First-principles data

Calculations on a 2D sheet of InGaSeTe (space group P3m1) (2 layers) with HSE06@PBE yield a calculated energy band gap of 1.01 eV. Calculations on the (11-20) surface of PtCoOSe (space group R3m) (9.2 Å film) with PBEsol yield a N(E) within ~0.2 eV of E$_{F}$ of 0.844 states/eV per atom. With PBEsol, we obtain for the alpha-germanium monotelluride (11$\bar{2}$0) surface (space group R3m) (22.9 Å film) an E$_{surf}$ of 0.38 J/m^2. With LDA, we obtain for the CoCuAl$_{2}$ (010) surface (space group Cmmm) (9.8 Å film) a N(E) within ~0.2 eV of E$_{F}$ of 0.783 states/eV per atom. Calculations on CdNiCl$_{4}$ (space group C2/m) with PBE+U yield a net spin moment of 0.33 μB per atom. With PBE0, we obtain for the $\mathrm{Ga_{Zn}}$ defect (next to 3 Se and 1 Te) in Zn$_{2}$HgSeTe$_{2}$ (space group P3m1) (1 in 8) (remark: doubtful: the step to a band edge, which was taken from another method's bands, may not hold here) a calculated HOMO-LUMO energy gap ΔE$_{HL}$ of 0.000 eV. With PBEsol, we obtain for the (001) surface of HfO2 (space group Pbca) (5.0 Å film) an E$_{vac}$ − E$_{CBM}$ of 4.25 eV. Measurements on HfO2 (phase not stated) find an electron affinity of 2.5 eV. Calculations on YScN$_{2}$ (space group P4/nmm) with PET-MAD-S 1.6+D3(BJ) (machine-learned potential) yield a single-crystal elastic constant C44 of 136.6 GPa, a Poisson's ratio (Hill) of 0.166, a longitudinal acoustic velocity (polycrystalline average) of 8.169 km s⁻¹, a v$_{t}$ (polycrystal) of 5.168 km s⁻¹ and a Debye temperature (elastic) of 720.5 K. With PBE+D4, we obtain for In$_{3}$GaSe$_{3}$S (space group Cm) a m$_{e}$* of 0.10 m_e. Calculations on the neutral $\mathrm{v_{S}}$ defect in hexagonal gallium monosulfide (under +1% of biaxial strain in the (0001) plane, 32-atom cell, Ga-rich) with PBE+D3(BJ) yield a ΔE$_{f}$ of 1.72 eV. With PET-MAD-S 1.6 (machine-learned potential), we obtain for B1 caesium fluoride a heat of formation of -2.88 eV atom⁻¹. In the lab, it shows a formation enthalpy of -127 kcal/mol (rock salt). Calculations on Ag$_{2}$CuAl$_{2}$ (space group Immm) with PET-MAD-S 1.6 (machine-learned potential) yield an atomic volume of 15.4 Å³ per atom. With RPBE, we obtain for a (001)-cut slab of vanadium disilicide (about 10 Å thick) a N(E) within ~0.2 eV of E$_{F}$ of 0.772 states/eV per atom. Calculations on the CoPtSi$_{4}$ (11$\bar{2}$0) surface (space group R$\bar{3}$m) (7.8 Å film) with LDA yield a work function φ of 5.25 eV. With r2SCAN, we obtain for the neutral $\mathrm{v_{Sn}}$ defect (site 2 of 4) in Sn$_{2}$SiGe$_{3}$ (space group P3m1) (36-atom cell) a calculated HOMO-LUMO energy gap ΔE$_{HL}$ of 0.000 eV. Calculations on Y$_{2}$Ni$_{2}$Al (space group Immm) with PBEsol yield a heat of formation of -0.54 eV atom⁻¹. Calculations on the CsCl-type CoFe (110) surface (8.0 Å film) with PBE yield an E$_{surf}$ of 2.31 J/m^2. Calculations on a sheet of MoPBr (space group P63mc) (1 layer) with optB88-vdW (remark: doubtful) yield a valence band maximum below the vacuum level of 6.22 eV. Calculations on SrAlGe (space group P-6m2) with LDA yield a N(E) within ~0.2 eV of E$_{F}$ of 0.431 states/eV per atom and a mean Fermi speed of 5.921 10⁵ m/s. With PBEsol, we obtain for the neutral $\mathrm{Pt_{Al}}$ defect in Mo$_{6}$PtAl (space group Pm$\bar{3}$) (32-atom cell) an average outward relaxation of the first-neighbor shell around the defect of 0.021 Å and a largest host-atom relaxation distance of 0.021 Å. Calculations on the neutral $\mathrm{v_{Al}}$ defect (site 2 of 2) in strontium dialuminate (space group C2/c) (24-atom cell) with r2SCAN yield a total spin magnetic moment of the cell of 3 μ_B and a max. atomic spin moment m$_{s}$ of 0.699 μ_B. Calculations on zinc blende gallium(III) nitride (space group F$\bar{4}$3m) with PBEsol+D3(BJ)-ATM yield an atomic volume of 11.2 Å³ per atom. When GaN (P63mc) is measured, the volume is 11.52 Å³/atom (diffraction). Calculations on the MnCoGe (11$\bar{2}$0) surface (space group P6$_{3}$/mmc) (6.0 Å film) with PBEsol yield a net spin moment of 1.20 μB per atom. With PBE0@PBE, we obtain for the Ge$_{5}$Si (100) surface (space group I$\bar{4}$m2) (6.1 Å film, hydrogen-capped) a calculated energy band gap of 2.62 eV.